DFT results

Compound  Symmetry  System  Functional  Remark  Highest Γ-point phonon frequency [1/cm]  lab value
titanium aluminide  P6̄m2, hexagonal  +3% biaxial strain in the (0001) plane  MEAM (force field)  without LO-TO splitting  457  -
Zn2HgSeTe2  I-4m2  -  PBEsol+D3  without LO-TO splitting  213  -
tin monoselenide  P6₃/mmc, hexagonal  -  GGA-PBE  without LO-TO splitting  142  -
GaInSe₂  -  free-standing 2D crystal  DFT-LDA  without LO-TO splitting  273  -
AlBP₂  -  free-standing 2D crystal  PET-OMat-S (machine-learned potential)  without LO-TO splitting  841  -
Ge7Si  Pmm2  +1.5% biaxial strain in the (100) plane  GGA-PBEsol  without LO-TO splitting  375  -
PtSnS₄  -  free-standing 2D crystal  GGA-PBE  without LO-TO splitting  326  -
MgCuO2  P4mm  -  rev-vdW-DF2  without LO-TO splitting  703  -
SnMg₂GeO₆  R3, rhombohedral  at 4 GPa  SevenNet-0 (machine-learned potential)  without LO-TO splitting  647  -
SnSi₅C₆  P31m, trigonal  -  GGA-PBEsol  without LO-TO splitting  862  -
In3GaPSb2As  Pmm2  -2% uniaxial strain along [001]  GGA-PBEsol  without LO-TO splitting  301  -
Zn₃Zr  Pm3̄m, cubic  -  DFT-LDA  without LO-TO splitting  231  -
Pt₂GeSi  P2₁/m, monoclinic  -  MACE-MPA-0 (machine-learned potential)  without LO-TO splitting  352  -
ScGaO3  Cm  on the lattice of InGaO3  GGA-PBE  without LO-TO splitting  666  -
rocksalt vanadium mononitride  Fm3̄m, cubic  -  PET-OMat-S (machine-learned potential)  without LO-TO splitting  350  -
Be₂HgS₃  P6₃mc, hexagonal  -  RPBE  doubtful; without LO-TO splitting  636  -
YSi₂TaO₈  I4̄m2, tetragonal  -  SevenNet-l3i5 (machine-learned potential)  without LO-TO splitting  1036  -
SnSiGe₂  P3m1, trigonal  +1.2% uniaxial strain along [11-20]  GGA-PBE  without LO-TO splitting  360  -
Ga₁₀Fe₂HfSr  Pmmm, orthorhombic  -  MACE-MPA-0 (machine-learned potential)  without LO-TO splitting  265  -
FeAlBi₂O₆  R3, rhombohedral  -  SevenNet-l3i5 (machine-learned potential)  without LO-TO splitting  637  -
beta-tellurium trioxide  -  -  PET-MAD-S 1.6 (machine-learned potential)  without LO-TO splitting  839  -
InCd₃  Pm3̄m, cubic  -  DFT-LDA  without LO-TO splitting  143  -
lithium aluminum disulfide  R3m, rhombohedral  on the lattice of LiAlSe2  PBE+D3(BJ)  without LO-TO splitting  535  -
cubic silver(I) oxide  -  -  PET-OMAD-S (machine-learned potential)  without LO-TO splitting  561  highest zone-centre phonon = 540 cm⁻¹ (powder, 300 K, far-infrared absorption)
AlBN₂  P3m1, trigonal  -3.6% biaxial strain in the (0001) plane  GGA-PBE  without LO-TO splitting  1014  -
tungsten disulphide  P6₃/mmc, hexagonal  +3% uniaxial strain along [1-100]  DFT-LDA  without LO-TO splitting  437  WS2 (P63/mmc): highest zone-centre phonon = 438 cm⁻¹ (at 300 K, by infrared reflectance, on a pressed pellet)
AlGaSb₂  Pmc2₁, orthorhombic  +3.6% shear strain between [100] and [010]  MACE-MPA-0 (machine-learned potential)  without LO-TO splitting  286  -
Na₆CTe  P6̄m2, hexagonal  -  MACE-MPA-0 (machine-learned potential)  without LO-TO splitting  353  -
ZnMgO₂  R3̄m, rhombohedral  +2% uniaxial strain along [1-100], other dimensions held  PET-OMAD-S (machine-learned potential)  without LO-TO splitting  519  -
SiH  P3̄m1, trigonal  -  DFT-LDA  without LO-TO splitting  2117  -
lithium gallium oxide  P4/mmm, tetragonal  +1.6% uniaxial strain along [001]  PBE+D3  doubtful; without LO-TO splitting  658  -
berndtite (tin(IV) sulfide)  P3̄m1, trigonal  +1.2% biaxial strain in the (0001) plane  PBE+D3(BJ)  without LO-TO splitting  326  unstrained SnS2 (P-3m1): highest zone-centre phonon = 339 cm⁻¹ (single crystal, room-temperature far-infrared reflectivity)